DFT results

compound & symmetry & theory & formation energy [eV/atom] & experiment \\
\hline
Bi$_2$SeS$_2$ & Pnma & rev-vdW-DF2 & -0.40 & - \\
neodymium gallium antimonide (Nd$_2$Ga$_2$Sb) & R-3m & DFT (r2SCAN) & -1.02 & - \\
cesium iron oxide (Cs$_4$Fe$_2$O$_5$) & C2/c & hybrid DFT (HSE06) & -1.56 & - \\
Li2SrI4 & Cmmm & r²SCAN+rVV10 & -1.57 & - \\
Ni$_3$Zn$_4$Mg$_{24}$PbO$_{32}$ & I4/mmm & r²SCAN+U & -2.59 & - \\
strontium copper fluoride (SrCuF$_4$) & I4/mcm & DFT (r2SCAN) & -3.06 & - \\
rubidium vanadium oxide (Rb$_3$V$_5$O$_{14}$) & P31m & DFT (r2SCAN) & -2.56 & - \\
Pd-Cu-Al compound Pd$_4$Cu$_5$Al & P-1 & DFT (r2SCAN) & -0.31 & - \\
NiRh2Te2 & Ibam & DFT (r2SCAN) & -0.28 & - \\
Sc$_3$GeSe$_2$ & C2/m & DFT (r2SCAN) & -1.60 & - \\
potassium barium bismuth oxide (K$_2$BaBi$_3$O$_9$) & P-3m1 & DFT (r2SCAN) & -1.53 & - \\
Ni-Rh compound Ni$_7$Rh$_3$ & C2/m & DFT (r2SCAN) & 0.01 & - \\
Pr$_2$C$_3$N$_6$ & C2/m & DFT (r2SCAN) & -0.87 & - \\
Ni-Rh compound Ni$_3$Rh$_2$ & R-3m & DFT (r2SCAN) & 0.04 & - \\
Ru-Cu-Al compound Ru$_5$CuAl$_6$ & Immm & DFT (r2SCAN) & -0.71 & - \\
Li-Rh-Sn compound LiRhSn$_4$ & I4/mcm & DFT (r2SCAN) & -0.32 & - \\
niobium germanide (NbGe) & Immm & DFT (r2SCAN) & -0.35 & - \\
Mg2SnGeP4 & I-4 & DFT (r2SCAN) & -0.40 & - \\
Mn$_{16}$BiSi$_{15}$O$_{48}$ & P1 & r²SCAN+U & -2.62 & - \\
tetragonal WSrO$_4$ & - & DFT (r2SCAN) & -2.89 & formation enthalpy -1635 kJ/mol (298 K) \\
indium selenide (InSe) & R3m & HSE06+D3 & -0.60 & formation enthalpy -118 kJ/mol, or -0.611 eV per atom (at 298 K) \\
Sc-Zr-Sn compound ScZrSn & P4/nmm & DFT (r2SCAN) & -0.62 & - \\
ordered CaGe$_{0.9375}$Si$_{0.0625}$N$_2$ & I-4 & r²SCANh & -0.84 & - \\
bismuth niobium oxide (Bi$_4$Nb$_2$O$_{11}$) & P-1 & DFT (r2SCAN) & -2.01 & - \\